{"formula": "Ca₂VFeO₅", "sg": "Cc, no. 9", "xc": "PBE+U", "formation energy from the elements [eV/atom]": -2.70}
{"formula": "Ge₂SeTe", "sg": "Pmn2₁, no. 31", "xc": "r2SCAN+rVV10", "volume [A^3/atom]": 26.1}
{"formula": "InSe", "case": "sheet, +0.75% biaxial strain in its plane", "xc": "PBE+D3(BJ)+SOC", "CBM depth below vacuum [eV]": 4.65}
{"formula": "InAlPSb", "sg": "Pmm2, no. 25", "case": "same cell size and shape as InGaPSb", "xc": "PBEsol", "calculated minimum vertical band gap [eV]": 0.254}
{"formula": "body-centered cubic Mo", "case": "under biaxial strain of +0.8% in the (001) plane", "xc": "PET-OMAD-S (machine-learned potential)", "volume [A^3/atom]": 15.5, "observed": "unstrained Mo (Im-3m): volume 15.59 Å³/atom (diffraction)"}
{"formula": "InScO3", "sg": "R32", "case": "+2.25% shear strain between [1-100] and [0001]", "xc": "HSEsol", "calculated E_gap [eV]": 4.38}
{"formula": "Cs2AgGaF6", "sg": "Fm-3m", "xc": "PBE", "remark": "without LO-TO splitting", "highest optical phonon frequency at Γ [cm-1]": 496}
{"formula": "SnGeTi₂O₈", "sg": "Pmmm, no. 47", "case": "+0.8% [001] uniaxial strain", "xc": "PBEsol", "harmonic mean of the directional hole effective masses [m_e]": 1.683, "E(ε) − E(0) [meV/atom]": 0.859, "longitudinal stress in uniaxial tension (+) or compression (−) [GPa]": 3.123}
{"formula": "crednerite CuMnO₂", "case": "shear strain of +3.6% between the [001] and [010] directions", "xc": "PBEsol", "remark": "not the ground state", "DOS within ~0.2 eV of E_F [states/eV per atom]": 0.110, "spin polarization near E_F [%]": 38.41, "largest local spin magnetic moment μ_spin [μB]": 3.630, "E(ε) − E(0) [meV/atom]": 1.354, "shear stress τ [GPa]": 1.058, "observed": "CuMnO2 (C2/m): ordered moment 3.03 μB (for Mn, roughly, at 4 K, by neutron diffraction, on a powder)"}
{"formula": "cubic perovskite CaTiO₃", "case": "pressure: 1.5 GPa", "xc": "LDA", "remark": "doubtful", "harmonic mean of the directional hole effective masses [m_e]": 1.099}
{"formula": "Li₂InAlTe₄", "sg": "I-4, no. 82", "xc": "PBE0@PBE", "calculated E_gap [eV]": 3.19}
{"formula": "GeSi4C5", "sg": "R3m", "xc": "rev-vdW-DF2", "formation energy from the elements [eV/atom]": 0.36}